Simulation summary

[DFT (r2SCAN)] Ca2Cu3Zn8Al6 (P-1, triclinic): formation enthalpy = -0.27 eV atom⁻¹
[DFT (r2SCAN)] Nb12SnGe3(2-10) (P-1, triclinic): surface formation energy = 1.94 J/m^2
[strained cells' stresses (r²SCAN)] Te7Se2 (P2/c), temperature: 300, bands: hse06, carriers: holes, doping: 19: longitudinal modulus used as AMSET input = 20 GPa
[DFT (r2SCAN)] Re2Al(103) (I4/mmm, tetragonal): surface formation energy = 2.93 J/m^2
[DFT (r2SCAN)] Co3TiO8(111) (P2_1/c, monoclinic): surface formation energy = 0.96 J/m^2
[r²SCAN+rVV10] ScOBr (scandium oxybromide) (Pnma, orthorhombic): formation enthalpy = -3.00 eV atom⁻¹
[AMSET without the carriers' screening of phonons (r²SCAN's bands fitted to HSE06's, with spin-orbit coupling)] Ag2ZnGeSe4 (I-4), temperature: 600, bands: hse06, carriers: electrons, doping: 19: S (AMSET, ne = 10¹⁹ cm⁻³, T = 600 K) = -149 μV K⁻¹, AMSET power factor at 600 K and optimal electron doping = 5.4 μW/(cm K²), (S²σ)_max along the best-performing axis (n-type, T = 600 K, AMSET) = 5.4 μW/(cm K²), AMSET n-type PF_best/PF_worst at 600 K and the optimal doping for the best axis = 1.0, peak n-type ZT at 600 K with an assumed lattice thermal conductivity = 0.27
[G0W0 from r²SCAN] Bi2TeSe2 (R3m, rhombohedral), start: r²SCAN: min. Eg^dir (G0W0, r2SCAN start) = 1.05 eV, ΔEg (direct minus fundamental, G0W0 from r²SCAN) = 0.00 eV; vs experiment: Bi2TeSe2 (alloy, R-3m): band gap 0.25 eV (ARPES at 10-80 K)
[DFT (r2SCAN)] Nb4SiSb2 (I4/mcm): middle principal plasma frequency normalised by the highest = 0.68, flat-surface absorptance averaged over the solar spectrum = 46 %, T_vis (daylight, 10 nm thick film) = 20 %, plasmonic quality factor −ε1/ε2 at 532 nm = 0.00, reflectance at 532 nm = 53 %, reflectance difference between polarizations at 532 nm = 4 points
[r²SCAN+U] Cr2O3 (chromia) (Pbca, orthorhombic): formation enthalpy = -2.35 eV atom⁻¹; vs experiment: Cr2O3 (eskolaite, R-3c): formation enthalpy -1135 kJ/mol, or -2.353 eV/atom (298 K)
[the Boltzmann equation for a metal (r²SCAN, scaled by Ziman's formula, with PBEsol's spin-orbit correction)] VWMo (P3m1, trigonal), spin-orbit: if heavy: phonon-limited resistivity at 77 K from the Ziman formula (r2SCAN, including any spin-orbit correction) = 0.54 μΩ cm
[r²SCAN+U] Ca2FeOsO6 (P21/c): magnetic moment = 0.00 μ_B/atom
[ensemble Monte Carlo (on r²SCAN's valleys corrected by HSE06, with an input set by hand)] LiCuIn2Te4 (I-4, tetragonal), bands: hse06, direction: fastest, kelvin: 300, field: 100, length: 50, height: 0.5 (remark: with an input chosen by hand): electron v_avg from x = 0 to 50 nm under an applied field of 100 kV/cm = 3.27 10⁷ cm/s, electron drift mobility in the field direction from Monte Carlo simulation = 1200 cm² V⁻¹ s⁻¹
[DFT-PBEsol] Pr2AlGe4 (Pnma, orthorhombic), wavelength: 633, thickness: 10: lowest of the three principal plasma energies = 2.68 eV, middle principal plasma frequency normalised by the highest = 0.99, reflectance at 633 nm = 59 %, plasmonic quality factor −ε1/ε2 at 633 nm = 0.09, lightness L* = 81, redness (a*) = 0.00
[r²SCAN+U with independent particles and r²SCAN+U's gap, where absorption reaches 1 per μm] V2O3 (vanadium sesquioxide) (Ibca, orthorhombic): photon energy at α = 1 × 10⁴ cm⁻¹ = 1.21 eV
[r²SCAN, from the optical spectrum] Ba3ScTe5 (P6_3/mcm, hexagonal): free-carrier plasma frequency ωp = 2.69 eV
[DFT (r2SCAN)] FeCoSi2 (R3, rhombohedral): magnetic moment = 0.25 μ_B/atom
[r²SCAN+rVV10] GeS2 (germanium disulfide) (Cmc2_1, orthorhombic): formation enthalpy = -0.37 eV atom⁻¹; vs experiment: GeS2 (P21/c): formation enthalpy -125 kJ/mol (at 298 K, by fluorine bomb calorimetry)
[perturbation theory (r²SCAN)] In2Te4S (P-1), temperature: 300, bands: hse06, carriers: electrons, doping: 19: electronic relative permittivity εel provided to AMSET = 11.1
[hybrid DFT (HSE06)] Cu2CdGeSe2S2 (C2, monoclinic): formation enthalpy = -0.50 eV atom⁻¹
[DFT (r2SCAN)] AlBN2 (P2, monoclinic): static dielectric constant ε0 = 8.6
[hybrid DFT (HSE06)] KGaSi7Te12 (P1): formation enthalpy = -0.24 eV atom⁻¹
[DFT (r2SCAN)] Cu2MgSnSe4 (copper magnesium tin selenide) (I-4, tetragonal): formation enthalpy = -0.62 eV atom⁻¹
[Boltzmann equation in r²SCAN] AlWO4 (C2/m, monoclinic), temperature: 300: direction-averaged lattice contribution to the thermal conductivity at 300 K from Boltzmann transport theory at the r2SCAN level = 33.89 W/mK, smallest principal value of the lattice thermal conductivity tensor at 300 K from the Boltzmann transport equation with r²SCAN = 19.57 W/mK, ratio of κL in the most conductive direction to that in the least conductive at 300 K (Boltzmann transport, r²SCAN) = 2.41, ⟨Γ/ω⟩ (phonon BTE, r2SCAN, 300 K) = 0.87 %, fractional contribution of intermode tunnelling to κph at T = 300 K from the phonon Boltzmann equation in r2SCAN = 1.39 %